DFT-HSE06 predicts that B2 Ca2 Ru4 Si1 Sn3 (I4mm, No. 107) has a calculated energy band gap of 0.00 eV.
DFT-HSE06 gives In2 Mg6 Zn1 (P-62m, No. 189) a calculated energy band gap of 0.00 eV.
HSEsol gives Cu7In6 (R-3m) a calculated energy band gap of 0.00 eV.
DFT-HSE06 predicts that the (100) surface of Hf3Se (I-4) (10.8 Å film) has a calculated energy band gap of 0.00 eV.
DFT-HSE06 predicts that Ba2 Bi1 K1 O1 (C2/m, No. 12) has a calculated energy band gap of 0.70 eV.
DFT-r2SCAN predicts that a (100)-oriented film of Mg3 Pt7 (~14 Å thick ({110} of the parent cubic lattice), outermost Mg replaced by Cd) has a calculated energy band gap of 0.00 eV.
DFT-HSE06 gives a (10-10)-oriented film of Ag1 Cl6 Tl2 V1 (slab thickness of about 12 Å, indexed in the ordered cell, Cl atoms nearest the surface replaced with F) (remark: doubtful) a calculated energy band gap of 3.06 eV.
WC predicts that the (100) surface of LaCo2AsN (Cmcm) (7.5 Å film) has a calculated energy band gap of 0.00 eV. Measurements on bulk LaCo2AsN (Cmcm) find a band gap of 0 eV (metallic, no gap).
HSEsol predicts that As2 La3 P1 (Immm, No. 71) has a calculated energy band gap of 0.00 eV.
BEEF-vdW gives Rh1 Sn2 (I4/mcm, No. 140) a calculated energy band gap of 0.00 eV. Experimentally, it has a band gap of 0 eV (C16, a metal, no gap).
DFT (LDA) predicts that Hg1 Mg1 Se2 Te2 Zn2 (C2, No. 5) has a calculated energy band gap of 0.69 eV.
DFT-PBEsol predicts that Cr4 In1 Mo1 V6 (Immm, No. 71) has a calculated energy band gap of 0.00 eV.
HSE12s predicts that the (10-10) surface of NiAs-type NbS (8.5 Å thick) has a calculated energy band gap of 0.00 eV.
DFT-HSE06 gives orthorhombic perovskite CaTiO3 a calculated energy band gap of 3.93 eV. As measured, CaTiO3 (Pnma) has a band gap of 3.5 eV (perovskite, approximate).
HISS predicts that the (010) surface of La2SnO5 (Pbam) (9.7 Å film) has a calculated energy band gap of 4.36 eV.
DFT-PBEsol gives Al3 As3 In1 Sb1 (R3m, No. 160) a calculated energy band gap of 0.38 eV.
HSE12s predicts that Ti3TaS2Te5Se (Pm) has a calculated energy band gap of 0.00 eV.
HISS predicts that the (100) surface of Cu2 Ge1 (P4/nmm, No. 129) (9.2 Å thick) has a calculated energy band gap of 0.00 eV.
DFT-HSE06 predicts that the (110) surface of Al3 Cu4 W1 (P4/mmm, No. 123) (5.8 Å thick) has a calculated energy band gap of 0.00 eV.
DFT-HSE06 predicts that the (11-20) surface of NaFeO6I (P312) (5.0 Å film) has a calculated energy band gap of 2.95 eV.
HSE06+D3 gives a sheet of TlOCl (Pmmn) (3 layers) a calculated energy band gap of 2.06 eV.
DFT-HSE06 gives the (001) surface of S4 Sn1 V1 (P21/c, No. 14) (9.3 Å thick) a calculated energy band gap of 0.00 eV.
GW (G₀W₀@r²SCAN) gives S1 Se2 Sr3 (Immm, No. 71) a calculated energy band gap of 3.67 eV.
DFT-HSE06 gives the (010) surface of Hg1 S1 Se2 Zn2 (Cm, No. 8) (4.0 Å thick) a calculated energy band gap of 2.88 eV.
DFT-HSE06 gives the (010) surface of Ta5Sn (Cmmm) (6.8 Å film) a calculated energy band gap of 0.00 eV.
DFT-HSE06 gives Pt2 Sc1 Zn1 (P63/mmc, No. 194) a calculated energy band gap of 0.00 eV.
HISS+SOC gives a (001)-oriented film of Au1 In1 La1 (slab thickness of about 12 Å, indexed in the ordered cell, La atoms nearest the surface replaced with Ca) a calculated energy band gap of 0.00 eV.
DFT-HSE06 predicts that the (100) surface of Ba1 Pd1 Si3 (I4mm, No. 107) (8.7 Å thick) has a calculated energy band gap of 0.00 eV.
DFT (LDA) gives Pd1 Sn4 (P4/nbm, No. 125) a calculated energy band gap of 0.00 eV.
DFT-HSE06 gives the (100) surface of Pt1 Te5 (Cmmm, No. 65) (4.1 Å thick) a calculated energy band gap of 0.00 eV.
r²SCAN+SOC predicts that the (001) surface of SrRu2Ge2 (Fddd) (9.7 Å film) has a calculated energy band gap of 0.00 eV.
DFT-HSE06 predicts that the (11-20) surface of ZrAgAl (P-6m2) (11.2 Å film) has a calculated energy band gap of 0.00 eV.